Crystal & Space group & Theory & Remark & Bulk elastic modulus [GPa] & expt. \\
\hline
AgPt3 & Pmmm & DFT-r2SCAN & - & 217 & - \\
orthorhombic Ba2CaS3 & No. 71 & DFT-PBEsol & - & 49 & - \\
TaRuPtNi & Pmmm & MACE-MPA-0 (machine-learned potential) & - & 279 & - \\
tetragonal BaCo2Si2 & No. 139 & DFT-PBEsol & - & 78 & - \\
orthorhombic MgCdO2 & No. 59 & PET-MAD-S 1.6 (machine-learned potential) & - & 148 & - \\
In3PAs2 & I-4m2 & DFT-PBEsol & - & 59 & - \\
hexagonal YScNi4Ga2 & No. 187 & DFT-PBEsol & - & 116 & - \\
Pd5Co & P4/mmm & DFT-PBEsol & not the ground state & 207 & - \\
cubic Hf2MnPd & No. 225 & DFT-PBEsol & - & 175 & - \\
trigonal CsInCdBr6 & No. 149 & MACE-MPA-0 (machine-learned potential) & - & 12 & - \\
trigonal Sn3Ge3Si2 & No. 156 & DFT-PBEsol & - & 60 & - \\
AlB2-type ScZn2 & - & DFT-PBEsol & - & 87 & - \\
orthorhombic NaAuS & No. 63 & PET-OMat-S (machine-learned potential) & - & 21 & - \\
GdCuO2 & P63/mmc & MACE-MPA-0 (machine-learned potential) & - & 120 & - \\
pyrite-type PtP2 & No. 205 & DFT-PBEsol & - & 197 & - \\
TiTe2 & Fd-3m & PET-OMAD-S (machine-learned potential) & - & 43 & TiTe2 (1T, CdI2-type trigonal, P-3m1): bulk modulus 28.6 GPa (powder, high-pressure synchrotron XRD) \\